Compound & Space group & Method & Remark & Result & expt. \\
\hline
pyrophanite (MnTiO3) & - & HSE06+D3 & D3 may have made this false; in its own antiferromagnetic order & net magnetic moment 0.0 μB per atom & - \\
Tl2S & R3, No. 146 & r2SCAN-L & - & lattice constant a 12.428 Å; lattice constant c 19.120 Å & a = 12.15, c = 18.19 Å (diffraction) \\
thiospinel ZnCr2S4 & - & r2SCAN0 & - & calculated band gap 2.7 eV & - \\
NaOsO3 & Pnma, No. 62 & vdW-DF3-opt2 & - & spin moment of Os 0.68 μB & ordered moment 1 μB (perovskite, for Os) \\